* WNb₂SnS₈ (C2/m): GFN1-xTB (tight binding) density of states within about 0.4 eV of the Fermi level 0.630 states/eV per atom, shear modulus (Hill average) 24.93 GPa, Young's modulus (Hill average) 63.26 GPa
* Hf₃ZrN₄ (C2/c): DFT-PBEsol density of states within about 0.4 eV of the Fermi level 0.285 states/eV per atom, energy relative to the C2/m order with 42% unlike pairs -0.153 meV/atom
* TiLi₂Al (Fm3̄m): SevenNet-l3i5 (machine-learned potential) bulk modulus 36 GPa
* Pb₄S₃Te (Cc), P1 order with 42% unlike pairs: DFT-PBE volume 29.0 Å³/atom
* B1 InSb, +0.5% biaxial strain in the (001) plane: DFT-PBEsol (remark: without LO-TO splitting) top optical phonon 112 cm-1; vs measured: unstrained InSb (zincblende, F-43m): highest zone-centre phonon 179.6 cm⁻¹ (300 K, polarized micro-Raman)
* SnPb2Sb2Te6 (R3m): rev-vdW-DF2 density of states within about 0.4 eV of the Fermi level 0.238 states/eV per atom
* Pb₂BiTaO₆ (Amm2), -0.75% biaxial strain in the (001) plane: PET-OMat-S (machine-learned potential) volume 18.0 Å³/atom
* TaSi2C3 (Imm2), +3% biaxial strain in the (001) plane: rev-vdW-DF2 lattice constant a 2.870 Å, lattice constant b 3.181 Å, lattice constant c 15.83 Å, density 6.279 g/cm³, mean distance to the nearest neighbour 1.847 Å, shortest distance from C to its first shell of neighbours 1.679 Å
* NbSSe, sheet, +4.5% uniaxial strain in its plane, at right angles to a shortest lattice vector: DFT-PBE density of states within about 0.2 eV of the Fermi level 0.925 states/eV per atom, energy relative to the unstrained cell 18.15 meV/atom, uniaxial stress, positive in tension 3.663 N/m
* Ba2Ag2PSb (P-6m2): hybrid DFT (HSE06) calculated band gap 0.45 eV
* MnPS₃ (C2/m): DFT-PBE largest spin moment on one atom 4.131 μB; vs measured: ordered moment 4.43 μB (for Mn, by neutron diffraction)
* PtPd2NiSi4 (Pm): PW91 energy of formation -0.50 eV/atom
* Sn₄C₃Ge (R3m): rev-vdW-DF2 density of states within about 0.2 eV of the Fermi level 0.217 states/eV per atom
* Zn₃S₂Se (Imm2), -2% biaxial strain in the (010) plane: DFT-PBEsol lowest optical phonon at the zone centre (negative if imaginary) 72.57 cm⁻¹, mean electronic relative permittivity 6.489, long-wavelength refractive index (mean over directions) 2.547
* WFeZn₂ (P4/mmm), on the lattice of CrFeZn2: PW91 net moment 0.49 μB/atom
* 3R-WS₂ (R3m), +2% biaxial strain in the (10-10) plane, other dimensions held: optB88-vdW (remark: without LO-TO splitting) top optical phonon 418 cm-1; vs measured: WS2 (P63/mmc): highest zone-centre phonon 438 cm⁻¹ (at 300 K, by infrared reflectance, on a pressed pellet)
* Al7P3As2Sb2 (R3m), -3% biaxial strain in the (0001) plane: GFN1-xTB (tight binding) energy relative to the unstrained cell 18.42 meV/atom, mean in-plane stress, positive in tension -4.591 GPa
* wurtzite ZnS (P6₃mc), -1% biaxial strain in the (0001) plane: DFT-PBE strain normal to the (0001) plane 0.583 %
* TaNbC2 (Imm2), on the lattice of TaNbN2: DFT-PBE mean distance to the nearest neighbour 2.236 Å, mean distance from the C site to its 6 nearest neighbours 2.236 Å
* epsilon-In₂S₃: DFT-PBE lattice constant a 6.663 Å, lattice constant c 17.89 Å, density 4.721 g/cm³, mean distance to the nearest neighbour 2.593 Å, shortest distance from S to its first shell of neighbours 2.593 Å, longest distance from S to its first shell of neighbours 2.735 Å; vs measured: a = 6.561, c = 17.57 Å (diffraction); In2S3 (β, I41/amd): density 4.63 g/cm³ (300 K)
* TiTaRe2 (Pmmm): LAK (remark: doubtful: it includes the strain energy of another functional's geometry) energy of formation -0.31 eV/atom
* HfCoPdSi₂ (I4̄m2): DFT-PBEsol volume 14.2 Å³/atom
* NiAg (P6̄m2): DFT (r2SCAN) mean Fermi velocity 3.795 10⁵ m/s, largest spin moment on one atom 0.594 μB
* rock-salt InN: DFT (LDA) shear modulus (Hill average) 109.8 GPa, Young's modulus (Hill average) 276.1 GPa, elastic constant C11 306.5 GPa, elastic constant C12 130.8 GPa, elastic constant C44 127.5 GPa, Poisson's ratio (Hill average) 0.257